DFT results

| compound | symmetry | case | experiment | functional | remark | result |
|---|---|---|---|---|---|---|
| Pd3Sn2S2 | I213 | Te substituting for S, 1 in 8 | - | DFT-PBEsol | - | density of states N(E) averaged over approximately EF ± 0.4 eV 0.366 states/eV per atom |
| Mg-Sc-Au compound MgSc3Au2 | P4/mmm | - | - | r2SCAN+SOC | - | E_f -0.63 eV/atom |
| beryllium cadmium mercury selenide BeCdHg6Se8 | P-42m | - | - | DFT-PBEsol | - | lattice parameter a 5.982 Å; lattice parameter c 12.03 Å |
| Mn-Au-Ag compound MnAu2Ag6 | C2/m | (001) surface, 12.1 Å film | - | DFT-PBEsol | - | density of states N(E) averaged over approximately EF ± 0.2 eV 0.373 states/eV per atom; maximum site-projected spin moment 4.112 μ_B |
| molybdenum telluride MoTe2 | P63mc | - | MoTe2 (P63/mmc): band gap = 1.0 eV (single crystal, resistivity versus temperature) | DFT-HSE06 | - | theoretical band gap 1.30 eV |
| Y-Pd-Al compound YPd2Al3 | P6/mmm | neutral vacant yttrium site, 54-atom cell | - | DFT-r2SCAN | - | average displacement of first-nearest-neighbor atoms away from the defect site 0.011 Å; maximum displacement of a host atom from its unrelaxed position 0.075 Å |
| cadmium mercury zinc sulfide CdHg4ZnS6 | Cm | (010) surface, 18.4 Å film | - | DFT (LDA) | - | electron affinity 5.44 eV |
| Ti-Rh-Sn compound TiRh2Sn | I4/mmm | manganese dopant on a titanium site, 1 in 8 | - | PET-OMat-S (machine-learned potential) | - | substitution energy E_sub 1.09 eV |
| zirconium tungsten oxide ZrW2O8 | P-3m1 | 2D sheet, 1 layer | bulk ZrW2O8 (P213): optical gap = 4.0 eV (at an unstated temperature) | HSE06+D3(BJ) | - | theoretical Eg (direct) 5.061 eV |
| Fe-Co-Ga compound FeCo2Ga4 | I4/mmm | neutral cobalt on the iron site, 28-atom cell | - | PBEsol+DMFT | - | max. long-lived d moment (PM state) 0.516 μ_B; largest instantaneous d-shell moment m_inst 1.796 μ_B |
| Sr-Ca-Au compound SrCa2Au | P4mm | - | - | DFT-HSE06 | doubtful: it includes the strain energy of another functional's geometry | E_f -0.35 eV/atom |
| strontium tin oxide SrSnO3 | R-3c | lead dopant on a tin site, 1 in 8 | - | vdW-DF2 | - | substitution energy E_sub 2.38 eV |
| Ti3WAl2 | P4/mmm | Mo substituting for W, 1 in 4 | - | DFT-PBEsol | - | density of states N(E) averaged over approximately EF ± 0.4 eV 0.728 states/eV per atom |
| BaCF | C2/m | - | - | r2SCAN+rVV10 | doubtful: the cell isn't fully relaxed | electron effective mass m* 0.87 m_0 |
| Hf-Rh-Al compound HfRh2Al5 | I4/mmm | (100) surface, 4.1 Å film | - | DFT-PBEsol | - | electron work function 4.38 eV |
| MnPd12Au3 | P4/mmm | Cu substituting for Pd (site 5 of 5), 1 in 24 | - | DFT-PBEsol | - | substitution energy E_sub -0.16 eV |
| Pt-Ni compound Pt5Ni | P-62m | (10-10) surface, 8.1 Å film | - | HISS | - | theoretical band gap 0.00 eV |
| iridium nickel selenide IrNiSe4 | C2/m | 2D sheet, 1 layer | - | HSE06+D3(BJ) | doubtful: it includes the strain energy of another functional's geometry | E_f -0.12 eV/atom |
| Ti-Cr-Mn-Al compound TiCrMnAl | F-43m | (110) surface, 8.4 Å film | - | DFT (LDA) | - | total magnetic moment per atom 0.98 μB per atom |
| Ag-Cu-Zn compound AgCuZn2 | R-3m | - | - | MACE-MPA-0 (machine-learned potential) | - | polycrystalline shear modulus in the Voigt-Reuss-Hill approximation 29.81 GPa; VRH Young's modulus 80.78 GPa; single-crystal elastic constant C11 136.1 GPa; single-crystal elastic constant C12 70.40 GPa; single-crystal elastic constant C13 63.46 GPa; single-crystal elastic constant C33 171.4 GPa |
| GeSi4Sn | P-3m1 | neutral germanium self-interstitial, 36-atom cell, from the pure elements | - | DFT-HSE06 | doubtful: it includes the strain energy of another functional's geometry | ΔEf 3.26 eV |
| As5La8P | I-4 | - | - | DFT-r2SCAN | - | density of states N(E) averaged over approximately EF ± 0.4 eV 0.840 states/eV per atom |
| Nb-Pt compound NbPt3 | I4/mmm | palladium dopant on a platinum site (site 1 of 2), 3.7% Pd | - | r2SCAN+SOC | - | density of states N(E) averaged over approximately EF ± 0.4 eV 0.520 states/eV per atom |
| scandium zinc silicide Sc4Zn3Si | R-3m | - | - | PET-OMat-S (machine-learned potential) | without LO-TO splitting | ω_max(Γ) 292 cm-1 |
| Sc-Pt-Ga-Al compound Sc2Pt2Ga3Al | Cm | (010) surface, 10.5 Å film | - | DFT-r2SCAN | - | avg. NN distance rNN 2.587 Å; height difference between the highest and lowest nuclei in the film 8.685 Å; smallest interatomic separation 2.489 Å |
| L11 PdAg | R-3m | neutral Ag-on-Pd antisite, 32-atom cell, Pd-rich | - | r2SCAN+D3(BJ)-ATM+SOC | doubtful: it includes the strain energy of another functional's geometry | ΔEf 0.15 eV |
| Ta-Mo compound Ta4Mo | I4/m | - | - | PET-OMAD-S (machine-learned potential) | - | bulk modulus 190 GPa |
| Ni-Au-In compound NiAu5In4 | P-1 | - | - | r2SCAN+SOC | - | density of states N(E) averaged over approximately EF ± 0.4 eV 0.383 states/eV per atom |
| IMgO6Tl(11-20) slab | P312 | 5.2 Å film | - | DFT-r2SCAN | - | avg. NN distance rNN 1.872 Å; height difference between the highest and lowest nuclei in the film 4.998 Å; smallest interatomic separation 1.785 Å |
| MnPO4 | Pnma | - | - | PBE0 | not the ground state | theoretical energy of the lowest unoccupied state relative to the highest occupied state 2.842 eV; maximum site-projected spin moment 3.467 μ_B |
| potassium tantalum oxide KTaO3 | C2/m | zirconium dopant on a tantalum site, 1 in 6 | - | DFT-PBEsol | - | total spin moment ms of the cell 1 μ_B; maximum site-projected spin moment 0.431 μ_B |
| C40 CrSi2 | P6222 | - | band gap = 0.4 eV (hexagonal C40, quoted from earlier experiments) | DFT-HSE06 | - | theoretical maximum bandgap in the neighbourhood of the Fermi energy 1.411 eV; theoretical energy of the lowest unoccupied state relative to the highest occupied state 1.411 eV |